GGA-PBE run on niccolite (NiAs), at 10 GPa finished: relative volume change = -6.343 %
r²SCAN run on bcc V finished: near-Fermi-level density of states (DOS, window half-width ≈ 0.2 eV) = 1.660 states/eV per atom, average Fermi velocity = 4.136 10⁵ m/s
GGA-PBE run on monoclinic ordered Ge₀.₅Si₀.₅O₂ (Cc), biaxial ε_∥ = -0.8%, (001) plane (remark: doubtful) finished: harmonic mean of the directional hole effective masses = 3.520 m_0
GGA-PBEsol run on rhombohedral Ba2 Nb2 O12 Sr1 Zr2 (R3̄m) finished: formation energy = -3.17 eV/atom
LDA run on tetragonal zinc oxide ZnO (P4/nmm) finished: V/N = 12.0 Å3/atom [observed: ZnO (P63mc): volume 11.90 Å³/atom (293 K, diffraction)]
GGA-PBEsol run on monoclinic ordered CdS₀.₇₅Se₀.₂₅ (Pm) (remark: doubtful) finished: one-third of the trace of the high-frequency dielectric tensor = 6.752, direction-averaged n(0) = 2.598 [observed: CdS0.75Se0.25 (alloy, P63mc): refractive index 2.32 (film, transmission)]
GGA-PBE run on orthorhombic O8 P2 Te1 (Pnnm) finished: mass per unit volume = 3.711 g/cm³, mean nearest-neighbor separation = 1.585 Å, lattice constant a = 7.036 Å, unit cell dimension b = 7.756 Å, unit cell dimension c = 5.208 Å, mean distance between the tellurium site and the 6 closest atoms = 1.959 Å
PET-OMat-S (machine-learned potential) run on LiMnSeTe (Cm), -3% uniaxial strain along [100] (remark: doubtful: it relaxed to a cell whose proportions differ from the given one's by over 8%) finished: V/N = 26.1 Å3/atom
PBE+D3(BJ) run on ordered SnSe₁.₅Te₀.₅, 2D form (remark: doubtful) finished: work function = 5.15 eV
PBE+U run on cubic cesium potassium chromium fluoride CsK₂CrF₆ (Fm3̄m) finished: V/N = 20.9 Å3/atom
GGA-PBE run on trigonal strontium cerium oxide SrCeO₃ (P3m1), biaxial ε_∥ = -4.5%, (0001) plane finished: min. optical phonon freq. at Γ (imag. as negative) = 107.0 cm⁻¹, one-third of the trace of the high-frequency dielectric tensor = 5.586, direction-averaged n(0) = 2.363
GGA-PBEsol run on osarsite (OsAsS) finished: mass per unit volume = 10.14 g/cm³, mean nearest-neighbor separation = 2.347 Å, lattice constant a = 5.925 Å, unit cell dimension b = 5.897 Å, unit cell dimension c = 5.975 Å, conventional unit-cell parameter β = 111.2 degrees [observed: density 10.07 g/cm³ (arsenopyrite type, 298 K, X-ray density), a = 5.964, b = 5.925 Å (X-ray powder diffractometry, on the paper's own axes)]
GGA-PBEsol run on cubic Au-Sn compound Au₃Sn (Pm3̄m) (remark: without LO-TO splitting) finished: highest optical phonon frequency at Γ = 126 cm⁻¹
Stillinger-Weber (force field) run on Cd3HgS4 (P3m1), -2% uniaxial strain along [11-20] finished: energy relative to the unstrained structure = 3.051 meV/atom, σ_uniaxial (tensile > 0) = -1.972 GPa
PET-OMat-S (machine-learned potential) run on ZrVTi2Si4 (Cmmm) finished: formation energy = -0.47 eV/atom
LDA run on trigonal ordered Mg₀.₇₅Zn₀.₂₅S (P3m1) finished: static relative permittivity = 7.2